Simulation summary

According to PBE, GeAs₂STe₃ (Imm2, #44) has a volume of 28 Å³ per atom.
According to PET-OMat-S (machine-learned potential), MnS₂ (Pnma, #62) ((001) biaxial strain, ε = +1.6%) (remark: doubtful: it relaxed to a cell whose proportions differ from the given one's by over 8%) has a volume of 18 Å³ per atom. Experimentally, unstrained MnS2 (Pa-3) has a volume of 18.76 Å³/atom (diffraction).
According to PBEsol, HfSiC₂ (P3m1, #156) has a volume of 13 Å³ per atom.
According to BLYP, Pt₂La₃ (R3̄, #148) has a volume of 30 Å³ per atom.
At the LDA level, NiAs-type PtBi (P63/mmc) shows a volume of 22 Å³ per atom. In experiments on PtBi (P63/mmc), the volume is 22.13 Å³/atom (diffraction).
At the PBE+U level, TiMgO₃ (P4mm, #99) (10 GPa) shows a volume of 11 Å³ per atom. In the lab, TiMgO3 (R-3) at ambient pressure shows a volume of 10.25 Å³/atom (diffraction).
According to rVV10, Sn₄NF₄Cl (Cm, #8) has a volume of 22 Å³ per atom.
According to SevenNet-l3i5 (machine-learned potential), TiMoCSn (Pmm2) has a volume of 18 Å³ per atom.